Simulation summary

| Crystal | Symmetry | Case | Functional | Remark | Result | expt. |
|---|---|---|---|---|---|---|
| chromium hexafluoride (CrF₆) | R-3 | - | r²SCAN+rVV10 | doubtful | V/N 12.0 Å^3/atom | - |
| MoPtAl₂ | P4/mmm | - | AM05+SOC | - | V/N 14.4 Å^3/atom | - |
| Cu₂SiS₃ | Imm2 | (010) plane strained biaxially by -2.25% | WC | - | calculated minimum direct band gap 0.415 eV | unstrained Cu2SiS3 (Cc): band gap = 2.56 eV (powder) |
| Mg₂YBiO₆ | R3 | - | vdW-DF3-opt2 | - | V/N 12.3 Å^3/atom | - |
| Li₂HgSiS₂Se₂ | Fmm2 | - | r2SCAN | - | calculated E_gap 1.64 eV | - |
| Mg5Se2Te3 | R3m | - | r2SCAN | - | V/N 30.7 Å^3/atom | - |
| LiCeS2 | R-3m | - | PET-OMat-S (machine-learned potential) | - | largest normal-mode wavenumber at the simulation cell's Brillouin-zone center 255.5 cm^-1 | - |
| VReS3Se | P3m1 | - | HSE06+D3(BJ) | - | elastic tensor component C44 39.54 GPa; Poisson's ratio (Voigt–Reuss–Hill average) 0.181 | - |
| FeAgNi | I4mm | - | PBEsol | - | B0 162 GPa | - |
| InGa₂BP₄ | R3m | (0001) plane strained biaxially by +0.5% | PET-OMat-S (machine-learned potential) | - | V/N 19.9 Å^3/atom | - |
| Ti₃Ir₂NiAl₃ | P-62m | (0001) plane strained biaxially by +3% | LDA | - | V/N 14.7 Å^3/atom | - |
| Lu2AgP2O | C2/m | - | r2SCAN | - | ΔEf -1.75 eV per atom | - |
| NaMgP | P4/nmm | - | HSE06 | - | calculated minimum direct band gap 2.489 eV | - |
| sulfur dioxide (SO₂) | P2₁ | P = 1.5 GPa | HSE06+BSE | - | lowest direct exciton binding energy 3.225 eV; photon energy of the first optically allowed exciton resonance 1.549 eV | - |
| ScCuIn | F-43m | on the lattice of ScZnIn | r2SCAN | - | N(E) within ~0.2 eV of EF 1.094 states/eV per atom; average Fermi velocity 2.872 10⁵ m/s; free-carrier plasma energy averaged over all directions 3.828 eV; direction-averaged ρλ 13.11 10⁻¹⁶ Ω m² | - |
| Mo₂Cu₃Ag₃ | Amm2 | in the unit cell of Mo₂Ru₃Ag₃ | BLYP | - | N(E) within ~0.2 eV of EF 0.966 states/eV per atom | - |